## Bi3AlO6 [R3], -1.5% biaxial strain in the (0001) plane
GGA-PBE results
strain normal to the (0001) plane: 1.958 %

## LaMnFeGe2 [I-4m2], +1.5% uniaxial strain along [110]
GGA-PBE results
remark: doubtful
mean transverse strain: -0.300 %

## CO2 [Ima2], +2% biaxial strain in the (010) plane
HSE06@PBE results
calculated smallest direct gap: 9.270 eV

## TaNbVN3 [Pm], +1.2% biaxial strain in the (100) plane
MACE-MPA-0 (machine-learned potential) results
volume: 10 Å³/atom

## ZnSiN2 [P3m1]
PBE+D3(BJ) results
volume: 11 Å³/atom

## Sn5Ge6Si3 [R3m, rhombohedral]
PET-OMat-S+D3(BJ) (machine-learned potential) results
lowest optical phonon at the zone centre (negative if imaginary): 28.12 cm⁻¹

## 1T-titanium diselenide [P-3m1, trigonal], at 1 GPa
PBE+D3(BJ) results
lattice constant a: 3.463 Å
lattice constant c: 5.793 Å
density: 5.681 g/cm³
mean distance to the nearest neighbour: 2.534 Å
shortest distance from Ti to its first shell of neighbours: 2.534 Å
longest distance from Ti to its first shell of neighbours: 2.534 Å
experimental value: TiSe2 (CdI2 type (C6), P-3m1) at ambient pressure: a = 3.54, c = 5.99 Å; TiSe2 (hexagonal, P-3m1) at ambient pressure: density = 5.26 g/cm³

## GaAlIn4Se3S3 [Cm, monoclinic], +2% biaxial strain in the (001) plane, other dimensions held
SevenNet-l3i5+D3(BJ) (machine-learned potential) results
remark: doubtful: it relaxed to a cell whose proportions differ from the given one's by over 8%
energy relative to the unstrained cell: 5.896 meV/atom
mean in-plane stress, positive in tension: 1.985 GPa

## 3R-gallium selenide, +2.4% biaxial strain in the (0001) plane
r²SCAN+D3(BJ) results
hole mass (harmonic mean over directions): 0.246 m_e
energy relative to the unstrained cell: 10.05 meV/atom
mean in-plane stress, positive in tension: 2.706 GPa
experimental value: GaSe (phase not stated): hole mass = 0.5 m_e (density-of-states, approximate value, p-type, Hall constant)

## silica [Cmcm, orthorhombic], -0.5% biaxial strain in the (100) plane
PET-OMAD-S (machine-learned potential) results
volume: 19 Å³/atom
experimental value: unstrained SiO2 (P3121): volume = 12.56 Å³/atom (diffraction)

## w-BN [P63mc], +1.5% biaxial strain in the (0001) plane
mBJ results
calculated smallest direct gap: 9.330 eV
experimental value: BN (hexagonal (layered), P63/mmc): smallest direct gap = 6.42 eV (film, 300 K, photocurrent excitation spectroscopy)

## rock-salt lead telluride [Fm-3m, cubic], +2.4% uniaxial strain along [001]
PBE0 results
calculated band gap: 1.7 eV
experimental value: unstrained PbTe (cubic, Fm-3m): band gap = 0.31 eV (298 K)